Pd₂IrLa₃Mg₃ in P6̄2m was studied in r2SCAN meta-GGA, where its V/N equals 24 Å³/atom. Within MACE-MPA-0+D3(BJ) (machine-learned potential), Zr₄N₂O₅ in I4cm (biaxially strained by -1% in the (110) plane) is found to have a V/N of 12 Å³/atom. Within r2SCAN+rVV10, ordered In₀.₅Al₁.₅S₀.₅Te₂.₅ in Cm is found to have a V/N of 30 Å³/atom. Co4Ni in Immm (-1% biaxial strain in the (100) plane) was studied in DFT (PBEsol), where its V/N equals 10 Å³/atom. Within EAM (force field), FeCo4Pd2Pt3 in Pmm2 is found to have a V/N of 13 Å³/atom. Within OFR2, Y4LuP5 in I4/m (+3% biaxial strain in the (001) plane) is found to have a V/N of 23 Å³/atom. Within r2SCAN meta-GGA, Sn₂Y in Cmcm (biaxially strained by -1.2% in the (001) plane) is found to have a V/N of 26 Å³/atom. TaPdF₆ in Fm3̄m (at 2 GPa) was studied in PET-MAD-S 1.6 (machine-learned potential), where its V/N equals 19 Å³/atom. yuanjiangite (SnAu) was studied in r2SCAN meta-GGA, where its V/N equals 23 Å³/atom. Experimentally, it has a volume of 22.35 Å³/atom (diffraction). Within r2SCAN+D3(BJ), ordered Ga₀.₆₂₅Al₀.₃₇₅Se₀.₆₂₅S₀.₃₇₅ in P3m1 (at 4.5 GPa) is found to have a V/N of 21 Å³/atom. Within r2SCAN meta-GGA, CdCrO₆I in P3̄1m is found to have a V/N of 13 Å³/atom. WTeO₆ in P6/mmm (biaxially strained by +2.4% in the (112̄0) plane) was studied in DFT (PBEsol), where its V/N equals 15 Å³/atom. Within DFT-LDA, Nb5Sb in Cmmm is found to have a V/N of 18 Å³/atom. Cd₃PdPt₂LaCa₂ in Amm2 was studied in r2SCAN meta-GGA, where its V/N equals 23 Å³/atom. GdOCl in P4/nmm was studied in GAM, where its V/N equals 18 Å³/atom. B19 TiAu in Pmma (-1.5% uniaxial strain along [010]) was studied in DFT (PBEsol), where its V/N equals 16 Å³/atom. In the lab, unstrained TiAu (Pm-3m) shows a volume of 17.23 Å³/atom (diffraction). Within DFT (PBEsol), Be₃Mg₄S₆Se in R3m is found to have a V/N of 19 Å³/atom. Ba2AlNbO6 in Fm-3m (+1% biaxial strain in the (111) plane) was studied in HSE06 hybrid DFT, where its V/N equals 13 Å³/atom. RhCoAs₂ in Pmc2₁ was studied in DFT (PBEsol), where its V/N equals 14 Å³/atom. PdNi in Pmma (at 9 GPa) was studied in MACE-MPA-0 (machine-learned potential), where its V/N equals 13 Å³/atom. Within r2SCAN meta-GGA, Al₂InSc₃N₆ in Amm2 is found to have a V/N of 11 Å³/atom. ordered Sn₂.₅Si₀.₅N₄ in R3̄m was studied in DFT (PBEsol), where its V/N equals 12 Å³/atom. IrCu4Ag in P3m1 (+3% uniaxial strain along [11-20]) was studied in BEEF-vdW, where its V/N equals 14 Å³/atom. CdK₂SiTe₄ in I4̄2m (biaxially strained by +3% in the (110) plane) was studied in PET-MAD-S 1.6 (machine-learned potential), where its V/N equals 35 Å³/atom.